Computed values

Calculations on Rb5CuSe3 in P-62m (+2% biaxial strain in the (11-20) plane) with r2SCAN meta-GGA yield a computed smallest direct gap of 0.639 eV.

With B3LYP, we obtain for brookite TiO₂ (uniaxial strain ∥ [010]: -1.5%) a computed smallest direct gap of 4.123 eV. In the lab, unstrained TiO2 (brookite, Pbca) shows a band gap of 3.0 eV.

Calculations on cinnabar HgTe with GW (G0W0@LDA) yield a computed smallest direct gap of 0.827 eV. In experiments on HgTe (F-43m), the band gap is 0.0 eV (300 K).

With HSE06 hybrid DFT, we obtain for a 2D sheet of SnPtS₄ (+2% uniaxial strain along the shortest lattice vector) a computed smallest direct gap of 2.615 eV.

Calculations on trigonal ordered Mg₀.₅Zn₀.₅O in P3m1, No. 156 with GW (G0W0@PBE) yield a computed smallest direct gap of 3.585 eV. Experiment gives Mg0.5Zn0.5O (alloy, P63mc) a band gap of 4.5 eV (film).

Calculations on Cu3AsS4 in Pmn21 (+1.5% biaxial strain in the (001) plane) with HSE06 hybrid DFT yield a computed smallest direct gap of 0.582 eV. When unstrained Cu3AsS4 (Pmn21) is measured, the smallest direct gap is 1.44 eV (optical and photocurrent spectra).

Calculations on cubic ZrSiO₄ in F-43m, No. 216 with PBE0 yield a computed smallest direct gap of 7.265 eV.

Calculations on orthorhombic In₃Al₃AsSb₅ in Pmm2, No. 25 (biaxial ε∥ = +1%, (001) plane) with DFT-LDA yield a computed smallest direct gap of 0.219 eV.

With HSE06@PBE, we obtain for orthorhombic Sr₃AlAs₃ in Cmce, No. 64 (uniaxial strain ∥ [100]: -4.5%) a computed smallest direct gap of 1.639 eV.

With PBE+D3(BJ), we obtain for β-Si₃N₄ in P6₃/m, No. 176 a computed smallest direct gap of 4.542 eV. Experimentally, Si3N4 (c (cubic), Fd-3m) has a band gap of 4.8 eV.

With GW (G0W0@PBE), we obtain for SrMg2N2 in P-3m1 (-3.6% biaxial strain in the (0001) plane) a computed smallest direct gap of 2.643 eV.

Calculations on BN in P-6m2 (at 0.5 GPa) with HSE06@PBE yield a computed smallest direct gap of 5.781 eV. Measurements on BN (hexagonal (layered), P63/mmc) find a smallest direct gap of 6.42 eV (film, 300 K, photocurrent excitation spectroscopy).

Calculations on CdZn3Te4 in P3m1 (+1.5% uniaxial strain along [0001]) with PBE0 yield a computed smallest direct gap of 2.241 eV.

Calculations on tetragonal SrMoO₄ (+4.5% shear, axes [001] and [110]) with HSEsol yield a computed smallest direct gap of 5.136 eV.

Calculations on rutile GeO2 in P42/mnm (started as Pnnm) with DFT-LDA yield a computed smallest direct gap of 1.725 eV. When GeO2 (P42/mnm) is measured, the band gap is 4.68 eV (rutile).

With HSE06 hybrid DFT, we obtain for rhombohedral Ga₅AlAs₆ in R3, No. 146 (biaxial ε∥ = +2.4%, (0001) plane) a computed smallest direct gap of 0.837 eV.

With GW (G0W0@PBE), we obtain for monoclinic TaSbO₅ in Pm, No. 6 a computed smallest direct gap of 3.457 eV.

Calculations on trigonal ordered Na₀.₅Li₀.₅S in P3m1, No. 156 (biaxial ε∥ = +1.5%, (0001) plane) with WC yield a computed smallest direct gap of 1.208 eV.

Calculations on rhombohedral ordered AlAs₀.₁₂₅P₀.₃₇₅Sb₀.₅ in R3m, No. 160 (ε = +3% along [11-20], all other strain components zero) with DFT (PBEsol) yield a computed smallest direct gap of 0.158 eV.

Calculations on trigonal ScCuS₂ in P3m1, No. 156 (uniaxial strain ∥ [0001]: -1.6%) with GW (G0W0@LDA) yield a computed smallest direct gap of 2.625 eV. In experiments on unstrained ScCuS2 (P3m1), the smallest direct gap is 2.3 eV (optical absorption).

With DFT (PBE), we obtain for tetragonal PbTiO₂S in P4/mmm, No. 123 a computed smallest direct gap of 0.301 eV.

With TASK, we obtain for SnS in Pnma (remark: doubtful: the k-points may have missed a band edge, or a crossing of bands) a computed smallest direct gap of 1.662 eV. Measurements on it find a smallest direct gap of 1.28 eV (orthorhombic puckered-layer (Pmcn), 300 K, polarized reflection/transmission).

With GW (G0W0@PBE), we obtain for YTaO4 in P-4m2 a computed smallest direct gap of 4.116 eV. When YTaO4 (C2/c) is measured, the band gap is 5.0 eV (transmittance).

Calculations on normal spinel MgIn₂O₄ with B3LYP yield a computed smallest direct gap of 3.912 eV.

Calculations on gamma-CaSO₄ in P6₂22, No. 180 with HSE06@PBE yield a computed smallest direct gap of 7.698 eV.

Calculations on monoclinic ordered Sn₀.₂₅Ge₀.₇₅S₀.₂₅Se₀.₇₅ in Pm, No. 6 (at 2 GPa) with HSE06 hybrid DFT yield a computed smallest direct gap of 1.288 eV.

Calculations on orthorhombic W₂MoO₉ in Cmmm, No. 65 (biaxial ε∥ = -1.5%, (001) plane) with HSE06@PBE yield a computed smallest direct gap of 2.700 eV.

Calculations on SnSi2O6 in C222 (at 5 GPa) with DFT (PBE) yield a computed smallest direct gap of 3.335 eV.

With HSE06@PBE, we obtain for MgCd2ZnTe4 in I-4 (+0.5% biaxial strain in the (001) plane) a computed smallest direct gap of 1.773 eV.

Calculations on HfZrO4 in Cmmm with GW (G0W0@PBE) yield a computed smallest direct gap of 5.167 eV.

With mBJ, we obtain for trigonal Mg₃Se₂Te in P3m1, No. 156 (biaxial ε∥ = -0.75%, (0001) plane) a computed smallest direct gap of 2.814 eV.

With DFT (PBEsol), we obtain for rhombohedral CaTiO₃ in R3m, No. 160 a computed smallest direct gap of 2.945 eV. When CaTiO3 (orthorhombic perovskite, Pnma) is measured, the smallest direct gap is 3.5 eV (Gamma-Gamma, approximate).